Computed values

crystal & space group & system & theory & remark & EA [eV] & experimental value \\
\hline
InGaAlN$_{3}$(010) & Cm & 8.1 Å thick & DFT (PBE) & - & 4.23 & - \\
fergusonite LuTaO$_{4}$(010) & C2/c & 10.9 Å thick & HSE06@PBE & - & 2.89 & - \\
orthorhombic GeSe & - & two-dimensional crystal, 3L & rev-vdW-DF2 & - & 3.84 & GeSe (Pnma): electron affinity 4.27 eV (ionisation energy less the band gap) \\
GeSb$_{2}$Se$_{4}$ & R3m & two-dimensional crystal, 1-layer slab & hybrid DFT (HSE06) & doubtful & 5.51 & - \\
ordered Ga$_{0.5}$Al$_{0.5}$P(11-20) & R3m & 7.7 Å thick & DFT (PBEsol) & - & 4.37 & - \\
MgZnO2 & Cm & (010) surface, 8.2 Å film & PBE+D3 & - & 3.71 & - \\
high-temperature clinoenstatite (MgSiO$_{3}$) & C2/c & (001) slab, 9.8 Å thick & DFT-LDA & - & 3.50 & - \\
Si5C3 & - & sheet & DFT (PBE) & - & 3.60 & - \\
B1 NaH(001) & - & 7.2 Å thick & WC & - & 0.88 & - \\
zinc-blende SiGe & F-43m & (110) surface, 7.9 Å film, hydrogen-capped & HSEsol & - & 3.17 & - \\
matlockite PbFCl(100) & - & 8.1 Å thick & HSE06@PBE & - & 2.58 & - \\
ZrO$_{2}$ & - & (010)-oriented film, thickness ≈ 8 Å, Hf substituted for the outermost Zr & HSE06@PBE & - & 1.60 & - \\
Pb$_{2}$CdS$_{2}$Se(10-10) & P-3m1 & 14.2 Å thick & DFT (PBEsol) & - & 4.09 & - \\
SrCa2MgPb2 & Pmn21 & (100) surface, 5.1 Å film & DFT (PBEsol) & - & 1.37 & - \\
ordered GaSe$_{0.5}$S$_{0.5}$ & P6$_{3}$mc & two-dimensional crystal, 2L & PBE+D3(BJ) & doubtful & 4.28 & - \\
AgP$_{2}$(001) & P2$_{1}$/c & 7.1 Å thick & DFT (PBEsol) & - & 5.09 & - \\
Cd2PCl & - & (11-20) film, about 9 Å thick (on the ordered crystal's own axes), with Sb for the outermost P & DFT (PBEsol) & - & 4.31 & - \\
YNbO4 & P21 & (100) surface, 5.2 Å film & DFT (PBEsol) & - & 4.13 & - \\
ordered Sc$_{0.8}$In$_{0.2}$N(110) & I4/mmm & 4.6 Å thick & revPBE & - & 2.35 & - \\
ordered Ge$_{0.5}$Si$_{0.5}$O$_{2}$(100) & Cmmm & 12.3 Å thick & DFT (PBEsol) & - & 5.66 & - \\
InBAsBi(11-20) & R3m & 8.3 Å thick & WC & - & 3.95 & - \\
Zn2Te3O8 & C2/c & (001) surface, 17.3 Å film & HSE06@PBE & - & 2.21 & - \\
ZrSn$_{3}$S$_{8}$ & P2/m & two-dimensional crystal, 1-layer slab & r2SCAN+D3(BJ) & - & 5.82 & - \\
RbYS$_{2}$(11-20) & R-3m & 8.2 Å thick & DFT (PBE) & - & 1.98 & - \\